Calculated properties

Ti₂V₂Si₃Sn [Pm, No. 6] | PET-OMat-S (machine-learned potential) | average volume per atom 15 A^3/atom
WSe₂, two-dimensional (2D) nanosheet, same cell size and shape as WS₂ | PBE | IP 4.9 eV
GaAlSb₂ [Cm, No. 8], (001) biaxial strain, ε = +1.6% | LDA | strain energy Es 4.328 meV atom⁻¹ | mean in-plane stress (negative in compression) 1.531 GPa
TiWPtCu [P4mm, No. 99] | LDA | DOS within ~0.2 eV of EF 1.091 states/eV per atom | average Fermi velocity 2.014 10⁵ m/s
Ga₄B₂N₃Sb₃ [Cm, No. 8] | rSCAN (remark: doubtful) | DOS within ~0.4 eV of EF 0.235 states/eV per atom
LiAgGa₂S₄ [I4̄2m, No. 121] | PBE | directionally averaged hole effective mass (harmonic mean) 0.865 m_e
YAH (YAlO₃) | r2SCAN | theoretical minimum vertical band gap 4.705 eV
SiO₂ [C2/c, No. 15], uniaxial strain ∥ [001]: -1.5% | PBE | average volume per atom 15 A^3/atom; vs expt.: unstrained SiO2 (C2/c): volume 17.22 Å³/atom (diffraction)
Ti₂Nb₂Co₅Ni [P4/mmm, No. 123] | PBEsol | magnetization M 0.4 μB per atom
L12 ZrIr₃ | PW91 | DOS within ~0.2 eV of EF 0.710 states/eV per atom | average Fermi velocity 5.023 10⁵ m/s
Ti₂TaNbN₄ [R3m, No. 160] | PBEsol | formation energy per atom -1.6 eV per atom
4H-SiC [P6₃mc, No. 186], (112̄0) biaxial strain, ε = +2% | PBEsol | directionally averaged hole effective mass (harmonic mean) 0.653 m_e | strain energy Es 13.73 meV atom⁻¹ | mean in-plane stress (negative in compression) 10.40 GPa; vs expt.: unstrained SiC (4H, P63mc): hole mass 1 m_e (density-of-states)
ZnTe [P6₃mc, No. 186], +1.5% [112̄0] uniaxial strain, lateral dimensions fixed | HSE06@PBE | theoretical minimum vertical band gap 2.150 eV; vs expt.: unstrained ZnTe (cubic, F-43m): band gap 2.26 eV (300 K)
NbWS3Te [P3m1] | LDA | DOS within ~0.2 eV of EF 0.447 states/eV per atom
BaSrTiO₄ [I4mm, No. 107] | PBEsol (remark: without LO-TO splitting) | highest optical phonon frequency at Γ 548 cm^-1
h-BN [P6₃/mmc, No. 194], (0001) biaxial strain, ε = +1.2% | non-SCC DFTB+LJ (tight binding) | conduction-band effective mass 0.60 m_e